When Y2MnAsO8 in #119 is calculated with r2SCAN meta-GGA, the volume is 13 Å³/atom.
We ran PET-OMat-S (machine-learned potential) on KCdAs in P4/nmm and found that its volume is 29 Å³/atom.
Experiment gives TeO3 (R-3c) a volume of 11.27 Å³/atom (diffraction). When β-tellurium trioxide is calculated with r²SCAN+D4, the volume is 11 Å³/atom.
We ran r2SCAN meta-GGA on TaNb3Zn12 in P-6m2 and found that its volume is 15 Å³/atom.
We ran r2SCAN meta-GGA on IrCo4Ag3 in P3m1 and found that its volume is 14 Å³/atom.
When MgZn3Cd2S2Se4 in #8 is calculated with HSE06 hybrid DFT, the volume is 24 Å³/atom.
We ran MACE-MPA-0 (machine-learned potential) on Au8Al in #12 and found that its volume is 18 Å³/atom.
We ran r2SCAN meta-GGA on LaPt2Ge in #63 and found that its volume is 21 Å³/atom.